DFT-LDA predicts that ordered Mg$_{0.25}$Zn$_{0.75}$O (space group P3m1, trigonal) ((0001) plane strained biaxially by +1%) has a theoretical band gap of 1.16 eV. When Mg0.25Zn0.75O (alloy, P63mc) is measured, the band gap is 3.83 eV (film, optical absorption).

MACE-MPA-0+D3(BJ) (machine-learned potential) gives Ga2SeS (space group R3m) (remark: without LO-TO splitting) a highest zone-center phonon frequency of 326 cm⁻¹. When GaSe0.5S0.5 (alloy, layered hexagonal, P63/mmc) is measured, the highest zone-centre phonon is 340 cm⁻¹ (Raman spectroscopy).

optB88-vdW gives β′-CdAg a volume of 19.1 Å³ per atom. In experiments on CdAg (Pm-3m), the volume is 18.46 Å³/atom (diffraction).

PBE+U predicts that Cu2CoInF7 (space group Imma) has a volume of 13.8 Å³ per atom.

rSCAN predicts that Li2Ag4O3 (space group P-3m1) (at 8 GPa) has a density of states within about 0.2 eV of the Fermi level of 0.430 states/eV per atom.

DFT (PBE) predicts that ZrTa2WC4 (space group Cmmm) (+3% biaxial strain in the (010) plane) has a lattice constant a of 6.551 Å, a lattice constant b of 8.910 Å, a lattice constant c of 3.277 Å, a density of 11.90 g/cm³, a mean distance to the nearest neighbour of 2.217 Å and a shortest distance from C to its first shell of neighbours of 2.183 Å.

WC gives Si3C2Ge (space group P3m1) (at 2 GPa) a theoretical band gap of 0.00 eV.

DFT (PBEsol) gives ordered Ga$_{0.75}$Al$_{0.25}$N (space group P3m1, trigonal) ((10$\bar{1}$0) plane strained biaxially by -1.2%) a lattice constant c of 10.16 Å, a density of 5.534 g/cm³, a mean distance to the nearest neighbour of 1.913 Å, a shortest distance from N to its first shell of neighbours of 1.883 Å, a longest distance from N to its first shell of neighbours of 1.944 Å and a strain normal to the (10-10) plane of 0.779 %.

MACE-MPA-0 (machine-learned potential) gives CsGeI$_3$ (space group R3m, rhombohedral) ((11$\bar{2}$0) plane strained biaxially by -1%) a volume of 45.5 Å³ per atom. Measurements on unstrained CsGeI3 (R3m) find a volume of 42.79 Å³/atom (293 K, diffraction).

WC gives Co6PtNi (space group P-6m2) (+2% uniaxial strain along [11-20], other dimensions held) a density of states within about 0.2 eV of the Fermi level of 0.694 states/eV per atom, a spin polarisation near the Fermi level of -49.89 % and a largest spin moment on one atom of 1.753 μB.

PW91 predicts that ordered In$_{0.25}$Ga$_{0.25}$Al$_{0.5}$Sb$_{0.25}$As$_{0.75}$ (space group Amm2, orthorhombic) (remark: doubtful: it includes the strain energy of another functional's geometry) has a formation energy of -0.34 eV per atom.

DFT (PBEsol) predicts that a two-dimensional (2D) nanosheet of GeS has an electron affinity of 3.34 eV.

DFT-LDA gives ordered Nb$_{0.5}$Ta$_{0.5}$ (space group P4/mmm, tetragonal) (fixed ZrTa cell) a density of states within about 0.2 eV of the Fermi level of 1.286 states/eV per atom and a mean Fermi velocity of 5.091 10⁵ m/s.

PET-MAD-S 1.6+D3(BJ) (machine-learned potential) gives InTe (space group R3m, rhombohedral) a lowest optical phonon at the zone centre (negative if imaginary) of 33.16 cm⁻¹.

PET-OMAD-S (machine-learned potential) predicts that CaLaLi$_4$Ge$_4$ (space group C2/m, monoclinic) has a formation energy of -0.55 eV per atom.

MACE-MPA-0 (machine-learned potential) predicts that rock-salt PbTe (space group Fm$\bar{3}$m, cubic) (uniaxially strained by +2.4% along [001], zero transverse strain) has an energy relative to the unstrained cell of 5.348 meV/atom and a uniaxial stress, positive in tension of 1.939 GPa.

r²SCAN+rVV10 predicts that TiMo$_3$S$_4$Se$_4$ (space group Pmm2, orthorhombic) has a formation energy of -0.94 eV per atom.

PBE+D3(BJ) gives β-quartz SiO$_2$ a theoretical band gap of 6.87 eV. Experimentally, SiO2 (phase not stated) has a band gap of 8.6 eV (bulk).

LAK gives Rh (at 9 GPa) a theoretical band gap of 0.00 eV. In the lab, Rh (Fm-3m) at ambient pressure shows a band gap of 0 eV (a metal, no gap).

DFT (PBEsol) predicts that GeSc$_2$Se$_2$Te$_2$ (space group I$\bar{4}$m2, tetragonal) ((001) plane strained biaxially by +0.8%) has a lattice constant a of 5.633 Å, a lattice constant c of 11.39 Å, a density of 5.288 g/cm³, a mean distance to the nearest neighbour of 2.775 Å, a shortest distance from Ge to its first shell of neighbours of 2.819 Å and a longest distance from Ge to its first shell of neighbours of 2.885 Å.

r2SCAN meta-GGA gives MoNbSi2 (space group R-3m) a density of 6.279 g/cm³, a mean distance to the nearest neighbour of 2.514 Å, a lattice constant a of 3.614 Å, a lattice constant c of 17.19 Å and a mean distance from the Mo site to its 6 nearest neighbours of 2.496 Å.

DFT (PBEsol) predicts that a two-dimensional (2D) nanosheet of MgBr$_2$ has a lowest optical phonon at the zone centre (negative if imaginary) of 91.01 cm⁻¹.

DFT (PBEsol) gives Hf$_3$ZrTi$_2$N$_6$ (space group P$\bar{1}$, triclinic) ((001) plane strained biaxially by +1.6%, remaining dimensions unchanged) (remark: doubtful: it relaxed to a cell whose proportions differ from the given one's by over 8%) a density of states within about 0.4 eV of the Fermi level of 0.375 states/eV per atom, an energy relative to the unstrained cell of 10.62 meV/atom and a mean in-plane stress, positive in tension of 9.405 GPa.

PBE+U gives KTlCrO3 (space group Cmcm) a volume of 18.8 Å³ per atom.

r²SCAN+D3(BJ)-ATM gives ordered VSnS$_{3.5}$Se$_{0.5}$ (space group P3m1, trigonal) (ε_[11$\bar{2}$0] = +2%, uniaxial) a net magnetic moment of 0.18 μB per atom.

DFT (PBEsol) predicts that Ge$_2$HfN$_4$ (space group Cc, monoclinic) ((100) plane strained biaxially by +1.5%) has a longest distance from N to its first shell of neighbours of 2.079 Å and a strain normal to the (100) plane of -0.883 %.

DFT-LDA gives WSbI (space group P-6m2) (at 3 GPa) a density of states within about 0.2 eV of the Fermi level of 0.881 states/eV per atom.

MACE-MPA-0 (machine-learned potential) gives YSc2Al3N6 (space group Cm) a formation energy of -1.37 eV per atom.

HSE06@PBE gives AlBN$_2$ (space group P3m1, trigonal) ((0001) plane strained biaxially by -3%) a theoretical band gap of 4.39 eV.

MACE-MPA-0 (machine-learned potential) gives ordered Ga$_{0.5}$Al$_{0.5}$Sb (space group Cm, monoclinic) (remark: without LO-TO splitting) a highest zone-center phonon frequency of 285 cm⁻¹.

DFT (PBE) predicts that SnGe$_2$Se$_2$Te (space group P3m1, trigonal) (ε_[11$\bar{2}$0] = -0.75%, uniaxial) has an energy relative to the unstrained cell of 0.292 meV/atom and a uniaxial stress, positive in tension of -0.440 GPa.

rev-vdW-DF2 predicts that D019 Ti3In (space group P63/mmc) (remark: doubtful) has a density of states within about 0.2 eV of the Fermi level of 0.854 states/eV per atom.